First-principles data

BaAg2SiS4 [I-42m] by r²SCAN+rVV10 → atomic volume 23 Å^3/atom
triclinic Ru4Cu3O12 [P-1, #2] by r2SCAN meta-GGA (remark: the magnetic order is undecided) → largest atomic magnetic moment 1.27 Bohr magnetons, μ_0M_s 0.00 T, magnitude of the spin polarisation of the Fermi-level density of states 0.0 %
orthorhombic FeTaGe [Pnma, #62] by r2SCAN meta-GGA → largest atomic magnetic moment 2.51 Bohr magnetons, μ_0M_s 0.00 T, magnitude of the spin polarisation of the Fermi-level density of states 0.0 %, ferromagnetic stabilization energy relative to the lowest competing magnetic order -43 meV per magnetic atom
rhombohedral yttrium(III) bromide (YBr3) [R-3, #148] by r²SCAN+rVV10 → ΔH_f -2.1 eV atom⁻¹ [experiment: formation enthalpy -845.6 kJ/mol (298 K, solution calorimetry in 4 N HX)]
hexagonal InYO2 [P6_3/mmc, #194] by DFT (PBE) → computed smallest valence-to-conduction band separation at the same k-point 1.12 eV
orthorhombic CuCo2Sc3C3 [Cccm, #66] by r2SCAN meta-GGA → crystallographic density D_x 4.94 g/cm³, cohesion energy 5.71 eV atom⁻¹, density of states at the Fermi level 0.29 per eV per atom
monoclinic MoNaSi2O6 [C2/c, #15] by r2SCAN meta-GGA → largest atomic magnetic moment 1.67 Bohr magnetons, μ_0M_s 0.31 T
BaCO3 [R3m] by HSE06 hybrid DFT → computed band gap E_g 6.6 eV
orthorhombic Hf2BrCl5 [Amm2, #38] by r²SCAN+rVV10 → atomic volume 27 Å^3/atom
orthorhombic InBa2LiS4 [Ama2, #40] by r²SCAN+rVV10 → magnetic moment 0.0 μB/atom
trigonal PtBaTeO6 [P312, #149] by r2SCAN meta-GGA → ΔH_f -1.6 eV atom⁻¹
tetragonal ZrMgCu2Se4 [I-42m, #121] by DFT (PBE) → crystallographic density D_x 4.72 g/cm³, cohesion energy 3.92 eV atom⁻¹
trigonal phosphorus(V) oxide (P2O5) [P321, #150] by r²SCAN+rVV10 → elastic shear modulus 40 GPa, elastic modulus (E) 91 GPa [experiment: P2O5 (amorphous): shear modulus 12.1 GPa, Young's modulus 31.3 GPa (293 K)]
CdHfO3 [R32] by r2SCAN meta-GGA → crystallographic density D_x 8.68 g/cm³, energy relative to the most stable decomposition products 64 meV per atom, cohesion energy 5.91 eV atom⁻¹
tetragonal Zn2Mg7Y7La4 [P4mm, #99] by r2SCAN meta-GGA → ΔH_f -0.1 eV atom⁻¹
tetragonal MgScCsSb2 [I-4m2, #119] by HSE06 hybrid DFT → computed smallest valence-to-conduction band separation at the same k-point 1.94 eV
rhombohedral VTiO2 [R-3m, #166] by r2SCAN meta-GGA → largest atomic magnetic moment 1.99 Bohr magnetons, μ_0M_s 0.29 T, magnitude of the spin polarisation of the Fermi-level density of states 100 %
cubic Ni6Mn8Si3 [Pm-3m, #221] by r2SCAN meta-GGA → atomic volume 13 Å^3/atom
Na4TiSe4 [P-421c] by r2SCAN meta-GGA → crystallographic density D_x 3.23 g/cm³, energy relative to the most stable decomposition products 14 meV per atom, cohesion energy 3.46 eV atom⁻¹
orthorhombic Cu2Rb3Cl7 [Ccce, #68] by HSE06 hybrid DFT → ΔH_f -1.4 eV atom⁻¹
tetragonal AuRb2I [P4/mmm, #123] by r2SCAN meta-GGA → ΔH_f -1.0 eV atom⁻¹
monoclinic Ni3RbO6 [C2/m, #12] by r2SCAN meta-GGA → computed band gap E_g 0.5 eV
tetragonal ThCr2O4 [I4_1/a, #88] by HSE06 hybrid DFT → computed smallest valence-to-conduction band separation at the same k-point 3.33 eV, crystallographic density D_x 7.68 g/cm³, energy relative to the most stable decomposition products 69 meV per atom
monoclinic CrLa2O6 [C2/c, #15] by r2SCAN meta-GGA → crystallographic density D_x 5.51 g/cm³, energy relative to the most stable decomposition products -101 meV per atom, cohesion energy 6.19 eV atom⁻¹